Calculated properties

formula  space group  system  method  remark  result  experiment
triclinic KZnB3O6  #2  neutral O vacancy (V_{O}) (site 4 of 6), 44-atom cell, chemical potentials of the pure elements  PBEsol  -  defect formation energy 6.0 eV  -
ilmenite-type magnesium metagermanate  R$\bar{3}$  -  r²SCAN  -  volume per atom 10 Å3/atom  volume 9.67 Å³/atom (diffraction)
Ba$_{2}$MgS$_{2}$I$_{2}$  I4/mmm  (100) face, thickness t = 9.9 Å  TM  -  VBM depth below vacuum 5.1 eV  -
germanium  P4$_{2}$/mnm  (101) face, 9.7 Å film with H-terminated surfaces  LDA  -  VBM depth below vacuum 5.1 eV  -
ScZr5Ru4  P4/mmm  (101) surface, 12.7 Å film  HSE06  doubtful: it includes the strain energy of another functional's geometry  surface energy per unit area 2.2 J/m^2  -
BaGaAl  P3m1  neutral aluminum vacancy defect, 54-atom simulation cell  r2SCAN+SOC  -  mean density of states in a window of roughly ±0.4 eV centred on E$_{F}$ 0.581 states/eV per atom  -
BaVS3  Cmc21  (010) surface, 11.4 Å film  r²SCAN  doubtful: this method may have relaxed the cell to another structure than the given one  VBM depth below vacuum 4.0 eV  -
BaCaS$_{2}$  P6$_{3}$/mmc  (11$\bar{2}$0) face, thickness t = 10.4 Å  PET-OMat-S (machine-learned potential)  -  surface energy per unit area 0.6 J/m^2  -
LiCd$_{2}$AlSe$_{4}$  I$\bar{4}$  neutral lithium-on-cadmium antisite defect (site 2 of 2), supercell size: 40 atoms, reference: pure elements  WC  doubtful: it includes the strain energy of another functional's geometry  defect formation energy 0.2 eV  -
ScNi$_{2}$Al$_{2}$  P4/nmm  -  PBEsol  without LO-TO splitting  highest-frequency Γ mode without LO–TO splitting 399 1/cm  -
Na$_{2}$TiTeO$_{6}$  R3  neutral tellurium vacancy defect, 40-atom simulation cell  HSE06  -  calculated highest occupied to lowest unoccupied eigenvalue gap 1.840 eV; M$_{tot}$ per cell 6 μ_B; largest local magnetic moment (spin contribution) 0.796 μ_B  -
AgGaOS  P2$_{1}$/c  (110) face, thickness t = 9.2 Å  r²SCAN  -  ⟨d$_{NN}$⟩ 2.077 Å; height difference between the highest and lowest nuclei in the film 8.415 Å; minimum atomic pair distance r$_{min}$ 1.760 Å  -
ZrFe$_{10}$Si$_{2}$  C2/m  neutral silicon vacancy defect, supercell size: 26 atoms, reference: pure elements  r2SCAN+rVV10  doubtful: it includes the strain energy of another functional's geometry  defect formation energy 3.7 eV  -
BaSrBiAt  R3m  calcium replacing strontium, 1/7 substitution  DD-r2SCANH  -  calculated largest gap near E$_{F}$ 1.920 eV; calculated highest occupied to lowest unoccupied eigenvalue gap 1.920 eV  -
Mg$_{14}$GaSn  P4/mmm  neutral gallium interstitial, 32-atom simulation cell  LDA  -  mean density of states in a window of roughly ±0.4 eV centred on E$_{F}$ 0.398 states/eV per atom  -
Y2ScZn  P4mm  neutral C interstitial, 32-atom cell  r²SCAN  -  mean density of states in a window of roughly ±0.4 eV centred on E$_{F}$ 1.107 states/eV per atom  -
SrZn$_{3}$  R$\bar{3}$m  -  OFR2  doubtful: it includes the strain energy of another functional's geometry  enthalpy of formation -0.2 eV per atom  -
NbV$_{5}$Ni$_{2}$  P$\bar{4}$m2  -  HSE06  -  calculated energy gap 0.0 eV  -
Ba3CuIn  C2/m  -  PBEsol  without LO-TO splitting  highest-frequency Γ mode without LO–TO splitting 193 1/cm  -
HfTi$_{7}$C$_{2}$N$_{2}$  Pmm2  neutral nitrogen-on-carbon antisite defect (site 1 of 2), 36-atom simulation cell  r2SCAN+SOC  -  mean density of states in a window of roughly ±0.4 eV centred on E$_{F}$ 0.520 states/eV per atom  -
ThOsSi3  I4mm  (100) surface, 8.4 Å film  r²SCAN  -  ⟨d$_{NN}$⟩ 2.499 Å; height difference between the highest and lowest nuclei in the film 6.549 Å; minimum atomic pair distance r$_{min}$ 2.306 Å  -
Cu3Au-type PtCu$_{3}$  -  molybdenum replacing copper, 1/24 substitution  rev-vdW-DF2  -  mean density of states in a window of roughly ±0.4 eV centred on E$_{F}$ 0.399 states/eV per atom  -
Mg$_{2}$Cd$_{2}$S$_{2}$TeSe  P4/mmm  -  r²SCAN  -  mixing energy relative to MgCdSSe and MgCdSTe in the P4/mmm structure 18.05 meV atom⁻¹  -
Zr$_{4}$ZnGa  P4/mcc  neutral zinc-on-zirconium antisite defect, 24-atom simulation cell  r²SCAN  doubtful: the average over energy may be far from the value at the Fermi level itself, and can even change the other way  mean density of states in a window of roughly ±0.4 eV centred on E$_{F}$ 0.985 states/eV per atom  -
Zn4Al3  P63/m  -  r²SCAN  -  enthalpy of formation 0.1 eV per atom  -
B2 PdAl  Pm$\bar{3}$m  gallium replacing aluminum, 1/16 substitution  optB88-vdW  -  mean density of states in a window of roughly ±0.4 eV centred on E$_{F}$ 0.335 states/eV per atom  -
ScSbSe3  P21/m  -  BEEF-vdW  -  m$_{e}$* 0.68 m0  -
iron monogermanide  Pm$\bar{3}$m  -  MACE-MPA-0 (machine-learned potential)  -  G$_{VRH}$ 72.71 GPa; E$_{VRH}$ 194.7 GPa; C$_{11}$ 315.1 GPa; C$_{12}$ 144.8 GPa; C$_{44}$ 65.44 GPa; Poisson's ratio from the Hill-averaged bulk and shear moduli 0.339  -
LaSc$_{3}$I$_{4}$Br$_{4}$  Cm  -  r2SCAN+D3(BJ)-ATM  -  enthalpy of formation -1.8 eV per atom  -
Sc$_{3}$NiAl$_{5}$  P$\bar{6}$2m  (10$\bar{1}$0) face, thickness t = 11.6 Å  PBEsol  -  mean density of states in a window of roughly ±0.2 eV centred on E$_{F}$ 0.692 states/eV per atom  -
CsCl-type LuCd  Pm-3m  (110) surface, 12.8 Å film  rev-vdW-DF2  -  workfunction 3.9 eV  -
epsilon-elemental iron  -  ruthenium at a substitutional site, 1/36 substitution  PBEsol  doubtful: the run may have ended in a false, metastable or unconverged electronic or spin state  degree of spin polarisation around E$_{F}$ 0.14 %; M$_{tot}$ per cell 0.183 μ_B; largest local magnetic moment (spin contribution) 0.781 μ_B  -